Computed values

Formula; Space group; System; Method; Remark; Result; measured
AlAs; -; biaxial ε∥ = +2%, (111) plane; r2SCAN+D4; without LO-TO splitting; highest Γ-point phonon frequency 355 cm^-1; unstrained AlAs (zinc blende, F-43m): highest zone-centre phonon 363 cm⁻¹ (Raman)
tetragonal Zr4CdAg; P4/mmm; -; r²SCAN; -; "DOS within ~0.2 eV of EF 0.833 states/eV per atom; directionally averaged bare plasma frequency 3.081 eV; Drude ħω_p (ab-plane component) 3.281 eV; free-carrier plasma energy in the c direction 2.635 eV; (ρλ)_avg over directions 20.28 10⁻¹⁶ Ω m²; ρλ perpendicular to the c-axis 16.64 10⁻¹⁶ Ω m²"; -
cubic NbPtGa; F-43m; +1% strain applied along the [001] axis; PBEsol on HSE06 bands + spin-orbit coupling; -; "μp at room temperature (isotropic average) 1144 cm² V⁻¹ s⁻¹; μp (∥ stress, 300 K) 730.5 cm² V⁻¹ s⁻¹; mean transverse hole mobility μh (⊥ loading axis, T = 300 K) 1351 cm² V⁻¹ s⁻¹"; -
monoclinic Ca6SeS4; C2/m; -; LDA; -; theoretical Eg 0.15 eV; -
tetragonal Mg5OSe4; I-4m2; -; PBEsol; -; average volume per atom 21.9 Å3/atom; -
rhombohedral VTiCN; R-3m; -; vdW-DF-cx; doubtful: it includes the strain energy of another functional's geometry; enthalpy of formation -1.19 eV per atom; -
hexagonal Au5Cd; P-62m; -; LDA; -; enthalpy of formation -0.09 eV per atom; -
Rh6As3P; Fmm2; -; PET-MAD-S 1.6 (machine-learned potential); -; Debye temperature ΘD from the average sound velocity 266.7 K; -
tetragonal KNaCdTe2; I-4m2; -; PBEsol; doubtful; static εr 16.8; -
trigonal InGaAlN3; P3m1; -; rSCAN; doubtful: it includes the strain energy of another functional's geometry; enthalpy of formation -0.68 eV per atom; -
Ga2SeSTe; Cc; -; r²SCAN; -; average volume per atom 27.6 Å3/atom; -
monoclinic SbAlPAs; Cc; cell parameters taken from TlAlPAs; LDA; -; DOS within ~0.2 eV of EF 0.347 states/eV per atom; -
Ti4NiCu; P4/mmm; -; HSE06; -; DOS within ~0.2 eV of EF 0.484 states/eV per atom; -
15R-ZnS; R3m; -; HSE06; -; theoretical Eg 3.45 eV; ZnS (phase not stated): band gap 3.66 eV (300 K)
tetragonal Hf2TaCN2; I4mm; -; PET-OMat-S (machine-learned potential); -; enthalpy of formation -1.31 eV per atom; -
chalcopyrite AgAlS2; I-42d; -; rSCAN; -; average volume per atom 21.1 Å3/atom; volume 20.80 Å³/atom (diffraction)